Computed values

r²SCAN predicts that Ti2CoNiSi2 in R3m (+3% biaxial strain in the (0001) plane) has a lattice constant a of 3.969 Å, a lattice constant c of 19.63 Å, a density of 5.013 g/cm³, a mean distance to the nearest neighbour of 2.364 Å, a shortest distance from Ni to its first shell of neighbours of 2.355 Å and a longest distance from Ni to its first shell of neighbours of 2.428 Å.

GGA-PBEsol gives cubic cadmium titanium oxide a formation energy of -2.17 eV per atom. Experiment gives CdTiO3 (hexagonal, R-3) a formation enthalpy of -1186.6 kJ/mol (298 K).

GGA-PBEsol gives Cd6Au in R-3 a density of 10.25 g/cm³, a mean distance to the nearest neighbour of 2.911 Å, a lattice constant a of 7.726 Å, a lattice constant c of 8.197 Å and a mean distance from the Au site to its 12 nearest neighbours of 3.031 Å.

MS-B86bl predicts that L21 MnFe2Si (+1.5% biaxial strain in the (001) plane) has a density of states within about 0.2 eV of the Fermi level of 0.526 states/eV per atom, a mean Fermi velocity of 1.780 10⁵ m/s, a spin polarisation near the Fermi level of 99.34 %, a largest spin moment on one atom of 2.538 μB and a mean in-plane stress, positive in tension of 1.303 GPa.

GGA-PBEsol predicts that MgSnSe2 in P4/nmm has a computed band gap of 0.00 eV.

r²SCAN-L gives Au3TaTe4 in P-42m a density of states within about 0.2 eV of the Fermi level of 0.084 states/eV per atom.

SevenNet-l3i5 (machine-learned potential) predicts that In2F3 in C2/m has a volume of 19.6 Å³ per atom.

GGA-PBEsol predicts that Fe6GaTl in P4/mmm has a lattice constant a of 3.743 Å, a lattice constant c of 7.214 Å, a density of 10.01 g/cm³, a mean distance to the nearest neighbour of 2.549 Å, a shortest distance from Tl to its first shell of neighbours of 2.646 Å and a longest distance from Tl to its first shell of neighbours of 2.684 Å.

r²SCAN predicts that In4SeS4 in C2/m has a density of states within about 0.2 eV of the Fermi level of 0.245 states/eV per atom.

DFT-LDA predicts that YGe2TaO8 in I-4m2 has a computed smallest direct gap of 3.562 eV.

optB88-vdW gives CdPbTe2 in P4/mmm an elastic constant C13 of 14.25 GPa, an elastic constant C33 of 107.6 GPa, an elastic constant C44 of 12.23 GPa, a Poisson's ratio (Hill average) of 0.294, a longitudinal speed of sound in a polycrystal of 3.142 km/s and a transverse speed of sound in a polycrystal of 1.696 km/s.

r²SCAN gives AsNO in I212121 (on the lattice of PNO) a transverse speed of sound in a polycrystal of 2.369 km/s and an elastic Debye temperature of 342.8 K.

DFT-LDA predicts that HfTaS3Se in Cm has a density of states within about 0.2 eV of the Fermi level of 0.359 states/eV per atom.

TASK gives Pd3V2S8 in P-3m1 (remark: doubtful) a hole mass (harmonic mean over directions) of 1.177 m_e.

PET-OMat-S+D3(BJ) (machine-learned potential) gives C14H14Cl2N2O4Pt in C2/c (at 1.5 GPa) a volume of 9.9 Å³ per atom. In experiments on C14H14Cl2N2O4Pt (C2/c) at ambient pressure, the volume is 10.99 Å³/atom (150 K, diffraction).

GGA-PBEsol predicts that K5AuAs2 in R-3m has a volume of 31.3 Å³ per atom. Measurements on K5AuAs2 (P63/mmc) find a volume of 34.15 Å³/atom (diffraction).

GGA-PBEsol predicts that K2Li2CuPdS4 in Cm has a volume of 21.1 Å³ per atom.

r²SCAN gives HfZrTiRuN4 in P2/m (+3% biaxial strain in the (001) plane) a longest distance from Ru to its first shell of neighbours of 2.226 Å and a strain normal to the (001) plane of -2.880 %.

mTASK gives La3GeS2 in C2/m (Immm order) a density of states within about 0.4 eV of the Fermi level of 0.289 states/eV per atom.

GGA-PBEsol predicts that Ag2FeSnS4 in Fmm2 has a lattice constant a of 7.759 Å, a lattice constant b of 7.760 Å, a lattice constant c of 11.59 Å, a density of 4.935 g/cm³, a mean distance to the nearest neighbour of 2.336 Å and a shortest distance from Fe to its first shell of neighbours of 2.248 Å. When Ag2FeSnS4 (hocartite, I-42m) is measured, the density is 4.77 g/cm³ (calculated for ideal formula, X-ray cell).

AM05 gives Cd4ZnSeTe4 in R3m (remark: doubtful: it includes the strain energy of another functional's geometry) a formation energy of -0.36 eV per atom.

PBEsol+U predicts that LaGd2SnO in P4/mmm (remark: not the ground state) has a net magnetic moment of 3.05 μB per atom.

HISS predicts that SrTiNiAs2 in I-4m2 (remark: doubtful) has a computed band gap of 0.51 eV.

r²SCAN predicts that La2Co2ZnCd in P-3m1 (on the lattice of La2Pd2ZnCd) has a mean distance to the nearest neighbour of 2.865 Å and a mean distance from the Co site to its 3 nearest neighbours of 2.670 Å.